Calculated properties

EAM (force field) predicts that PtCuAl3 [P3m1] (remark: doubtful: it relaxed to a cell whose proportions differ from the given one's by over 8%) has a volume of 16 Å³/atom.
r2SCAN+rVV10 gives MoPdS6Ti [Cm] a volume of 18 Å³/atom.
rigid-ion Morse (force field) predicts that karrooite (MgTi2O5) [Cmcm] has a volume of 12 Å³/atom. Experimentally, it has a volume of 11.37 Å³/atom (diffraction).
PET-OMat-S (machine-learned potential) gives YHfZr2 [Pmm2] a volume of 25 Å³/atom.
PET-OMat-S (machine-learned potential) predicts that CaZn4Pd [Cmmm] has a volume of 18 Å³/atom.
PBEsol gives Si6C4SnGe [P1] a volume of 14 Å³/atom.
PBE+D3(BJ) gives AlIn2Ga3As6 [P31m] a volume of 25 Å³/atom.
LDA predicts that SnGe3SSe3 [Pm] has a volume of 22 Å³/atom.
PBEsol predicts that AsB2Sb [R3m] has a volume of 16 Å³/atom.
PBEsol gives MoSi2-type PdTi2 [I4/mmm] a volume of 16 Å³/atom. Experimentally, it has a volume of 16.00 Å³/atom (diffraction).
PBE gives ordered Zr0.5Ti0.5Si [Pmn21] a volume of 16 Å³/atom.
PBEsol gives ZrTiO4 [C2/m] a volume of 13 Å³/atom.
AM05 gives D023 Al3Hf a volume of 17 Å³/atom.
PBE gives ordered AlP0.5Sb0.5 [Pmm2] a volume of 25 Å³/atom.
PBE predicts that InAuCuSb [P3m1] has a volume of 21 Å³/atom.
PET-OMat-S+D3(BJ) (machine-learned potential) predicts that Li4Br3Cl [Pm-3m] has a volume of 19 Å³/atom.
r²SCAN predicts that BiLa4Pt4Sb3 [P-43m] has a volume of 27 Å³/atom.
MACE-MPA-0 (machine-learned potential) gives ordered Mg0.5Zn0.5WO4 [P2] a volume of 12 Å³/atom.
PBE predicts that ClCs [Pm-3m] has a volume of 37 Å³/atom. When it is measured, the volume is 34.84 Å³/atom (diffraction).
PET-OMAD-S+D3(BJ) (machine-learned potential) gives wurtzite InAs [P63mc] a volume of 27 Å³/atom. Experiment gives InAs (F-43m) a volume of 27.79 Å³/atom (diffraction).
PET-OMat-S (machine-learned potential) predicts that GdY [P-6m2] has a volume of 33 Å³/atom.
optB88-vdW gives ordered Cs0.5Rb0.5H [P4/mmm] a volume of 30 Å³/atom.
PBE+D3(BJ) gives K4AgAuP2 [C2/m] a volume of 27 Å³/atom.
PET-OMat-S (machine-learned potential) predicts that ordered GaSb0.75P0.25 [P-43m] has a volume of 28 Å³/atom.
r2SCAN+D4 predicts that AgBiS2 [R-3m] has a volume of 22 Å³/atom. Measurements on AgBiS2 (P-3m1) find a volume of 22.79 Å³/atom (diffraction).
PBE+D3(BJ) gives ordered HfSnS1.5Te0.5Se2 [Pm] a volume of 25 Å³/atom.
r2SCAN+D3(BJ) predicts that ReS4W [C2/m] has a volume of 18 Å³/atom.
PBE predicts that BeCo2Ti [Fm-3m] has a volume of 11 Å³/atom.
MACE-MPA-0 (machine-learned potential) gives ZnCd3O4 [Pm-3m] a volume of 13 Å³/atom.
PBE gives ordered InAs0.6Sb0.4 [Cm] a volume of 32 Å³/atom.
PBE gives CSi [P63/mmc] a volume of 9 Å³/atom. Experiment gives CSi (R3m) a volume of 10.34 Å³/atom (diffraction).
PBE predicts that ordered SnGe0.5Si0.5CN4 [Pm] has a volume of 11 Å³/atom.